Simulation summary

Compound, Symmetry, Case, Theory, Calculated band gap [eV], experimental value
NbSeBr₂, #5, -, vdW-DF-cx, 1.01, -
C₂₈Cl₁₄O₆, #14, -, MS-PBEl, 0.84, -
CuMn2InS4, I-42m, -, DFT-r2SCAN, 1.53, -
CsSbN2, Fd-3m, at 1 GPa, r2SCAN+D3(BJ), 0.70, -
Fe₄CuAl₅, #123, -, WC, 0.00, -
HgZr₂Mo, #123, -, TM, 0.00, -
TiIrCuIn, F-43m, -, WC, 0.00, -
MgSn₅O₆, #99, -, HSE06@PBE, 0.91, -
Sr₂Cu₂ZnO₂Se₂, #139, -, DFT-HSE06, 2.13, band gap 2.2 eV
TaCo2, Fd-3m, -0.75% biaxial strain in the (001) plane, HISS, 0.00, -
Hf₂RuGe, #11, -, DFT-HSE06, 0.00, -
AuCuZn2, Pmmn, -, r2SCAN+SOC, 0.00, -